DFT results

[GGA-PBE] W2MoS3Se3, freestanding sheet (remark: doubtful): ionization energy = 5.33 eV
[PET-OMat-S (machine-learned potential)] hcp wolfram (remark: doubtful: the cell is unstable against strain in DFT): elastic constant C11 = -284.1 GPa, elastic constant C12 = 979.9 GPa, elastic constant C13 = 160.7 GPa, elastic constant C33 = 426.8 GPa, elastic constant C44 = -18.27 GPa
[PBE+D3(BJ)] SrO (P63/mmc): volume = 16.8 Å³/atom; vs lab value: SrO (Fm-3m): volume 17.18 Å³/atom (diffraction)
[DFT-LDA] trigonal ordered GaTe0.5Se0.5 (P-3m1) (remark: doubtful: it includes the strain energy of another functional's geometry): formation energy = -0.38 eV/atom
[SevenNet-l3i5 (machine-learned potential)] cubic intermetallic Li2AuSn (F-43m): volume = 17.5 Å³/atom; vs lab value: volume 16.68 Å³/atom (diffraction)
[GGA-PBEsol] hexagonal HfSiC2 (P63mc), at 10 GPa: calculated smallest direct gap = 0.936 eV
[mBJ] monoclinic GeSi2N4 (Cc), -0.75% biaxial strain in the (001) plane: mean electron effective mass = 0.46 m_e
[GGA-PBEsol] tetragonal aluminum orthotantalate (I41md): formation energy = -2.99 eV/atom
[PBE+U] Zn2V2Ta2O9 (P-3c1): net magnetic moment = 0.00 μB/atom
[rev-vdW-DF2] GaB3N2P2 (Pmm2): volume = 13.9 Å³/atom
[MACE-MPA-0 (machine-learned potential)] rhombohedral ordered Hf0.5Ti0.5O2 (R-3m), at 10 GPa: volume = 9.8 Å³/atom
[PBE+U] monoclinic strontium iron tantalum oxide Sr3FeTa2O9 (C2): formation energy = -3.22 eV/atom